DFT results

At the HSE06 hybrid DFT level, Al₄NiPt in No. 123 (superlattice period 1 + 1) shows a volume of 16 Å³/atom.
According to PET-OMat-S (machine-learned potential), As₂MnP₂Ru in No. 10 (superlattice period 1 + 1) has a shear modulus (Hill average) of 97.37 GPa, a Young's modulus (Hill average) of 244.3 GPa, a highest zone-centre vibration of the computed cell of 409.4 cm⁻¹, a Poisson's ratio (Hill average) of 0.255, a longitudinal speed of sound in a polycrystal of 6.647 km/s and a transverse speed of sound in a polycrystal of 3.813 km/s.
At the MACE-MPA-0 (machine-learned potential) level, ordered Hf₀.₅Zr₀.₅NiSi₂ in No. 99 shows an energy of formation of -0.7 eV/atom.
According to rVV10, a sheet of Ni3GaTe2 (two layers, parallel, Te over Te) has a density of states within about 0.2 eV of the Fermi level of 0.691 states/eV per atom and a binding energy of the two layers of 0.392 J/m².
At the TM level, PbTi₂ in No. 63 shows a density of states within about 0.4 eV of the Fermi level of 1.139 states/eV per atom.
According to r2SCAN meta-GGA, Au₂Ta₃W₃ in No. 148 (superlattice period 2 + 2) has an energy of formation of 0.1 eV/atom.
At the AM05 level, roquesite (CuInS₂) shows a volume of 21 Å³/atom. Experimentally, it has a volume of 21.22 Å³/atom (diffraction).
At the optB88-vdW level, LiMgPdSn-type CoFeGaMn (superlattice period 1 + 1) shows a reflectance at 589 nm of 67.00 %, a refractive index at 589 nm of 4.584, an extinction coefficient at 589 nm of 4.939, a refractive index at 193 nm of 1.572 and an extinction coefficient at 193 nm of 1.910.
According to HISS, a freestanding sheet of S₂SnZn (double layer, 180° relative rotation, S facing a hollow of the other layer) has a density of states within about 0.2 eV of the Fermi level of 0.202 states/eV per atom.
At the DFT (PBEsol) level, CoIrNb₂Si₂ in No. 115 (superlattice period 2 + 2) shows an energy of formation of -0.7 eV/atom.
According to DFT (PBEsol), AsGa₃P₂ in No. 119 has a volume of 21 Å³/atom.
At the PET-OMat-S (machine-learned potential) level, B₂CoPd in No. 26 (superlattice period 1 + 1) shows an energy of formation of -0.1 eV/atom.
According to DFT-LDA, SrZnIn2Sn in I4mm has a density of states within about 0.4 eV of the Fermi level of 0.318 states/eV per atom.
At the DFT (PBEsol) level, Cu₂GdLuSi₂ in No. 164 (superlattice period 1 + 1) shows a net moment of 1.2 μB/atom.
According to r2SCAN meta-GGA, Ba₂MgS₂Se₂Sr in No. 10 (superlattice period 2 + 2) has a hole mass (harmonic mean over directions) of 0.588 m_e.
At the PET-OMat-S (machine-learned potential) level, CoFeMn in No. 67 (superlattice period 2 + 2) shows an energy of formation of 0.1 eV/atom.